Computed values

[DFT (r2SCAN)] Ni3PdTi2HfP4 [#6], +2% equibiaxial strain in (001): volume per atom = 14.5 Å³ per atom
[HSE12] Zr3NbMg2C2 [P3m1]: volume per atom = 18.1 Å³ per atom
[DFT (r2SCAN)] YB6 [#221]: volume per atom = 9.8 Å³ per atom
[DFT (r2SCAN)] PtTi [#166]: volume per atom = 15.8 Å³ per atom [expt.: PtTi (Pm-3m): volume = 16.26 Å³/atom (diffraction)]
[SevenNet-0 (machine-learned potential)] Rh6NdGe4 [#187], P = 4 GPa: volume per atom = 15.7 Å³ per atom
[r2SCAN+D4] CH6N4O4 [#14], P = 6 GPa: volume per atom = 7.3 Å³ per atom [expt.: CH6N4O4 (P21/c) at ambient pressure: volume = 9.09 Å³/atom (296 K, diffraction)]
[DFT (PBEsol)] Sr2CdH6 [P-3m1]: volume per atom = 12.1 Å³ per atom
[GFN1-xTB (tight binding)] Ni6PtCoSi8 [#6], -1% equibiaxial strain in (001) (remark: doubtful: it relaxed to a cell whose proportions differ from the given one's by over 8%): volume per atom = 13.8 Å³ per atom
[vdW-DF-cx] Ni [#225], +1.5% uniaxial strain parallel to [111]: volume per atom = 10.6 Å³ per atom [expt.: unstrained Ni (Fm-3m): volume = 10.94 Å³/atom (diffraction)]
[DFT (PBEsol)] stannite SnZnAg2S4, P = 3 GPa: volume per atom = 21.3 Å³ per atom
[HSE06+D3] bromoform (CHBr3) [#173], P = 4.5 GPa: volume per atom = 19.4 Å³ per atom
[PET-MAD-S 1.6 (machine-learned potential)] NbPbS3 [#221]: volume per atom = 22.8 Å³ per atom
[HSE06+D3] C2H5N3O3 [#9]: volume per atom = 8.3 Å³ per atom [expt.: volume = 8.42 Å³/atom (77 K, diffraction)]
[HISS+SOC] L12 Ir3Zr, P = 2 GPa: volume per atom = 15.1 Å³ per atom [expt.: Ir3Zr (Pm-3m) at ambient pressure: volume = 15.33 Å³/atom (diffraction)]
[vdW-DF-cx] HfBa2OS3 [#71], +1% equibiaxial strain in (001): volume per atom = 24.2 Å³ per atom
[DFT (PBEsol)] NbTa3C5 [#8]: volume per atom = 11.8 Å³ per atom
[MS2] GaAlPAs [Pmm2], -1% biaxial strain in the (001) plane: volume per atom = 21.5 Å³ per atom
[DFT (r2SCAN)] InTlHf2Sc4 [#123], -0.75% equibiaxial strain in (001): volume per atom = 22.8 Å³ per atom
[rev-vdW-DF2] As2SO2 [#1], ordered P1 structure with 56% unlike-atom pairs: volume per atom = 19.9 Å³ per atom
[DFT (PBEsol)] Ba2NiAg3Si2 [P3m1]: volume per atom = 23.0 Å³ per atom
[CHGNet 0.3.0+D3(BJ) (machine-learned potential)] GaIn7Se4S4 [#156], P = 0.5 GPa: volume per atom = 26.2 Å³ per atom
[hybrid DFT (HSE06)] HfYNO2 [#24], P = 20 GPa: volume per atom = 11.8 Å³ per atom
[DFT (PBEsol)] Pt5NiAs [P4/mmm]: volume per atom = 15.2 Å³ per atom
[DFT (PBEsol)] Ni3Pd2PtMn4 [#99]: volume per atom = 12.9 Å³ per atom
[AM05] Ba4SbAsBr2 [#119]: volume per atom = 39.5 Å³ per atom
[HSE06+D3] C16H4Cl4N4 [P-1], at 0.5 GPa: volume per atom = 12.6 Å³ per atom [expt.: C16H4Cl4N4 (P-1) at ambient pressure: volume = 12.89 Å³/atom (296 K, diffraction)]
[r2SCAN+D4] CSe2 [#136], P = 1 GPa: volume per atom = 27.3 Å³ per atom
[rev-vdW-DF2] GaB3N2As2 [#187]: volume per atom = 17.2 Å³ per atom
[MACE-MPA-0 (machine-learned potential)] ScY4LaO9 [#8]: volume per atom = 14.1 Å³ per atom
[PET-OMat-S (machine-learned potential)] Ni5Co5Fe2 [#12], +0.5% equibiaxial strain in (010): volume per atom = 11.0 Å³ per atom
[DFT (r2SCAN)] Mo5WTiTa [#107]: volume per atom = 15.9 Å³ per atom
[PET-OMat-S (machine-learned potential)] RuMnSc4 [#59]: volume per atom = 19.5 Å³ per atom